First-principles data

orthorhombic Mg2TcO4 (space group Imma) by HSE06 -> maximum local moment m_max 1.72 μ_B, net magnetization 0.00 T, lowest energy among non-FM spin configurations, referenced to FM -45 meV per magnetic atom
tetragonal Sc2Ni2Sn (space group P4/mbm) by r²SCAN -> E_form -0.59 eV atom⁻¹
Na2MnSnS4 (space group P2/m) by r²SCAN -> ρ_calc 3.57 g/cm³, energy above the lowest-energy combination of other phases 20 meV per atom, cohesive energy E_c 3.59 eV atom⁻¹, DOS at the Fermi level 0.07 per eV per atom
hexagonal RbZnAs (space group P63/mmc) by GGA-PBE -> average volume per atom 29.4 Å³ per atom
triclinic NaErP2S6 (space group P-1) by r²SCAN (remark: 4f moments left out) -> magnetic moment 0.00 Bohr magnetons per atom
orthorhombic CsYbI3 (space group Pnma) by GGA-PBE -> average volume per atom 47.1 Å³ per atom
cubic MgAgSb (space group F-43m) by r2SCAN+rVV10 -> average volume per atom 22.7 Å³ per atom; vs measured: MgAgSb (I-4c2): volume = 22.27 Å³/atom (diffraction)
orthorhombic MnP, j: 0.38, double counting: fixed, kelvin: 600 by PBEsol+DMFT at 600 K with J = 0.38 eV and a fixed double counting -> proportion of states on the magnetic ions at the poorer edge of the DMFT band gap, defined as 0 if the gap is absent or set by a broad band 0.0 %
rhombohedral Bi2SF4 (space group R-3m) by G0W0@r2SCAN (with r2SCAN's spin-orbit coupling added) -> computed lowest direct G₀W₀ quasiparticle gap including SOC 3.11 eV, computed energy difference between the lowest direct and fundamental quasiparticle gaps (G₀W₀ including spin–orbit coupling) 0.25 eV
FeRh2O6 (space group P42/mnm) by r2SCAN+U -> ρ_calc 6.36 g/cm³, energy above the lowest-energy combination of other phases 50 meV per atom, DOS at the Fermi level 0.21 per eV per atom
TiAl3-type TaPd3 by GGA-PBE -> E_form -0.49 eV atom⁻¹; vs measured: formation enthalpy = -144.4 kJ/mol (direct synthesis calorimetry at 1473 K)
KCaO6(O2) (space group Iba2) by r²SCAN -> E_form -0.82 eV atom⁻¹